* hexagonal ordered Sn0.5Si0.5C [P63mc], -2.4% biaxial strain in the (0001) plane: DFT (PBE) volume 12.8 Å³ per atom
* HgBa2CuO4 [P4/mmm], -1.5% biaxial strain in the (001) plane: MACE-MPA-0 (machine-learned potential) volume 18.6 Å³ per atom
* trigonal ScGa3Al2N6 [P3m1]: PET-OMAD-S (machine-learned potential) volume 11.5 Å³ per atom
* hexagonal TaN [P63/mmc]: PET-MAD-S 1.6 (machine-learned potential) volume 10.7 Å³ per atom [experimental value: volume = 9.89 Å³/atom (diffraction)]
* half-Heusler DyPtBi, -1% biaxial strain in the (001) plane: DFT (PBE) volume 25.7 Å³ per atom
* fluorite CdF2 [Fm-3m]: PBEsol+D3(BJ) volume 12.8 Å³ per atom [experimental value: volume = 13.03 Å³/atom (diffraction)]
* hexagonal TlGaSeTe [P-6m2]: PBE+D3(BJ) volume 29.8 Å³ per atom
* hexagonal NbTi3O8 [P63mc]: SevenNet-l3i5 (machine-learned potential) volume 12.2 Å³ per atom
* monoclinic ordered Sn0.5Si0.5O2 [Pc], +1% biaxial strain in the (001) plane: r2SCAN meta-GGA volume 15.9 Å³ per atom
* tetragonal Nb2CN [P4/mmm]: DFT (PBE) volume 11.0 Å³ per atom
* In3PSb2 [P3m1]: PET-OMat-S (machine-learned potential) volume 33.1 Å³ per atom
* orthorhombic SrFe3Sn6 [Cmcm]: DFT (PBE) volume 22.1 Å³ per atom